CoAl3 [Pm-3m], -1.5% uniaxial strain along [111] by PBE -> computed bandgap energy 0.0 eV
In₆P₃As₂Sb [P-4m2], shear strain of +4.5% between the [100] and [001] directions by r2SCAN0 -> computed bandgap energy 1.4 eV
CdAl₂Se₂Te₂ [C2], +3% (001) biaxial strain by HSE06@PBE -> computed bandgap energy 2.2 eV
Ba₂ZrTiO₆ [P4/mmm], +1.2% axial strain in the [110] direction by PBEsol -> computed bandgap energy 1.7 eV [experiment: unstrained Ba2ZrTiO6 (alloy, Pm-3m): band gap 3.3 eV (diffuse reflectance)]
InAs [Pa-3] by LDA -> computed bandgap energy 0.0 eV [experiment: InAs (F-43m): band gap 0.35 eV (298 K)]
Co₃Ni₄Ge₄ [P3m1] by r²SCAN -> computed bandgap energy 0.0 eV
Ag3Cu3Sn2 [Pmm2], +0.75% biaxial strain in the (100) plane by PBEsol -> computed bandgap energy 0.0 eV
cesium hexaiodotellurate(IV) [Fm-3m], +2% axial strain in the [111] direction by TASK -> computed bandgap energy 1.9 eV [experiment: unstrained Cs2TeI6 (Fm-3m): optical gap 1.59 eV (UV-vis reflectance)]
Zr₂Pt₂SSe₇ [P3m1] by GFN1-xTB (tight binding) (remark: doubtful: it relaxed to a cell whose proportions differ from the given one's by over 8%) -> computed bandgap energy 0.0 eV
Tl5Te3 [I4/mcm], -1% biaxial strain in the (100) plane by PBEsol -> computed bandgap energy 0.0 eV [experiment: unstrained Tl5Te3 (body-centered tetragonal, I4/mcm): band gap 0 eV (a metal, no gap)]
HfZr4N5 [R-3m], -1% biaxial strain in the (0001) plane by PBE -> computed bandgap energy 0.0 eV
2H-tungsten(IV) sulfide [P6₃/mmc] by LDA (VWN) -> computed bandgap energy 0.9 eV [experiment: band gap 1.49 eV (scanning tunnelling spectroscopy)]
Cd4GeS6 [Cc] by HSE06 -> computed bandgap energy 2.5 eV [experiment: band gap 2.52 eV]
Zn₂PCl [P3m1], +0.75% (0001) biaxial strain by HSE06 -> computed bandgap energy 0.5 eV
WMoSSe₃ [P3m1], -0.75% (0001) biaxial strain by PBE+D3(BJ) -> computed bandgap energy 0.8 eV
Mg₂WGeO₆ [R3] by HSE06 -> computed bandgap energy 2.7 eV
ordered ZnSe₀.₅Te₀.₅ [P3m1] by LDA -> computed bandgap energy 0.5 eV [experiment: ZnSe0.5Te0.5 (alloy, F-43m): band gap 2.12 eV]
1T-zirconium(IV) selenide by HSE06 -> computed bandgap energy 0.8 eV [experiment: band gap 1.12 eV (single crystal, optical absorption)]
ZrNb₅N₆ [R32], +4.5% (10-10) biaxial strain by LDA -> computed bandgap energy 0.0 eV
ScInGa2O6 [R3] by GW (G₀W₀@PBE) -> computed bandgap energy 4.0 eV
CoZnTe₂ [P-3m1], -1.5% axial strain in the [11-20] direction by RPBE -> computed bandgap energy 0.0 eV
Ca₂TiSiO₆ [P4/mmm] by GW (G₀W₀@PBE) -> computed bandgap energy 3.8 eV
WSeO6, sheet by WC -> computed bandgap energy 0.0 eV
Na₂BiSbO₆ [R3], +0.5% (0001) biaxial strain by PBE -> computed bandgap energy 1.4 eV